Simulation summary

Formula  Symmetry  System  Functional  Remark  Result  experiment
Cl2CrO2Sr2  No. 139  -  r2SCAN-L  not the ground state  max. atomic spin moment m_s 3.524 μ_B  -
Ta4Au  Fmmm  -  EAM (force field)  doubtful: it relaxed to a cell whose proportions differ from the given one's by over 8%  volume 18.2 Å3/atom  -
wurtzite MgTe  No. 186  applied [11-20]–[0001] shear of +4.5%  mTASK  -  computed energy band gap 5.19 eV  unstrained MgTe (β, wurtzite, P63mc): band gap = 3.49 eV (direct)
BaIn2Se4  No. 97  -  BEEF-vdW  -  bulk elastic modulus 23 GPa  -
C3N2Ti6  No. 12  -  DFT (r2SCAN)  -  ΔH_f -1.42 eV atom⁻¹  -
ZrPtPdZn  Imm2  -  DFT (r2SCAN)  -  mass density 11.60 g/cm^3; average nearest-neighbor distance ⟨d_NN⟩ 2.771 Å; cell parameter a 4.525 Å; unit cell dimension b 4.527 Å; c lattice constant 6.402 Å; mean Pd-site bond distance (CN = 8) 2.772 Å  -
Co2C  Pnnm  -  DFT (r2SCAN)  -  electron-phonon coupling constant λ 0.164; conduction-electron mean free path at 300 K 8.713 nm  -
ordered In0.5Al0.5Zn  No. 123  in the InAlSn2 lattice  DFT-PBEsol  -  average nearest-neighbor distance ⟨d_NN⟩ 3.034 Å; mean Zn-site bond distance (CN = 13) 3.262 Å  -
Ca3Ga2O6  No. 139  under 6 GPa pressure  DFT (r2SCAN)  -  cell parameter a 3.722 Å; c lattice constant 18.66 Å; mass density 4.570 g/cm^3; average nearest-neighbor distance ⟨d_NN⟩ 1.979 Å  -
ordered PtAl0.5Ga0.5Ge  No. 115  -  AM05  -  energy relative to the composition-weighted average of PtGaGe and PtAlGe in their F-43m forms -0.758 meV/atom  -
KLaRbTe4Y  No. 10  biaxially strained by +1.6% in the (001) plane  hybrid DFT (HSE06)  -  computed lowest direct bandgap 2.250 eV; energy relative to the unstrained structure 3.354 meV/atom; ⟨σ_∥⟩ (tension positive) 0.855 GPa  -
AlC4Hf2Zr  No. 47  -  hybrid DFT (HSE06)  -  ΔH_f -0.51 eV atom⁻¹  -
Ag8Al  I4/mmm  -3% biaxial strain in the (110) plane  EAM (force field)  -  volume 16.8 Å3/atom  -
LaSc2RhZn2  I4mm  -  WC  doubtful: it includes the strain energy of another functional's geometry  energy relative to the composition-weighted average of Sc3RhZn2 and La3RhZn2 in their P4/mmm forms 55.46 meV/atom  -
HfK2O6Te  No. 225  -  r2SCAN+D3(BJ)  -  conduction-band effective mass 0.43 m_e  -
Nb5W  No. 12  -  HSE12s  -  computed energy band gap 0.00 eV  -
C2Hf2Ti  No. 166  -  DFT-PBEsol  -  bulk elastic modulus 167 GPa  -
LiGaSn2O6  R3  -  SevenNet-0+D3(BJ) (machine-learned potential)  without LO-TO splitting  top zone-centre optical mode 673 cm⁻¹  -
B2BaO6Y  No. 148  -  BLYP  -  volume 15.2 Å3/atom  -
BaCu2Se2  No. 141  -  hybrid DFT (HSE06)  -  computed energy band gap 2.67 eV  BaCu2Se2 (Pnma): band gap = 1.8 eV (powder, 295 K, diffuse reflectance)
BaOSeZn  No. 63  -  PET-MAD-S 1.6+D3(BJ) (machine-learned potential)  without LO-TO splitting  top zone-centre optical mode 621 cm⁻¹  -
ordered In0.25Ga0.75Te0.75Se0.25  No. 156  biaxially strained by -1.5% in the (0001) plane  r2SCAN+D3(BJ)  -  cell parameter a 3.998 Å; c lattice constant 17.12 Å; mass density 5.506 g/cm^3; average nearest-neighbor distance ⟨d_NN⟩ 2.578 Å; shortest center-to-vertex distance in the Se coordination polyhedron 2.639 Å; distance from Se to its farthest first-shell neighbor 2.639 Å  -
vacancy-ordered double perovskite Cl6Cs2Pb  -  -  GW (G0W0 from r2SCAN)  -  computed lowest direct bandgap 3.785 eV  -
FH2K3  No. 139  -  DFT-PBEsol  -  directionally averaged hole effective mass (harmonic mean) 1.345 m_e; Hill-averaged shear modulus G_H 13.18 GPa; VRH Young's modulus 32.19 GPa; C11 36.12 GPa; C12 13.31 GPa  -
NbPtTi2  No. 225  -  DFT-PBEsol  -  bulk elastic modulus 187 GPa  -
δ-NW  -  biaxially strained by -1% in the (10-10) plane  hybrid DFT (HSE06)  -  computed energy band gap 0.00 eV  -
S3Se3VW2  No. 8  -  DFT (r2SCAN)  -  DOS near E_F (about ±0.2 eV) 0.367 states/eV per atom  -
NbWAsP  Imm2  -  DFT (LDA)  -  ΔH_f -0.58 eV atom⁻¹  -
1T-NbSe2  P-3m1  at 4 GPa  r2SCAN+D3(BJ)  -  volume 20.2 Å3/atom  NbSe2 (P-6m2) at ambient pressure: volume = 22.24 Å³/atom (diffraction)
BaNi  No. 194  -  MACE-MPA-0 (machine-learned potential)  -  bulk elastic modulus 33 GPa  -
Ba2AuAs  R-3m  -  DFT-PBEsol  -  ΔH_f -0.84 eV atom⁻¹  -
InSSb3Se3Te2  No. 8  -  PET-OMAD-S+D3(BJ) (machine-learned potential)  -  bulk elastic modulus 51 GPa  -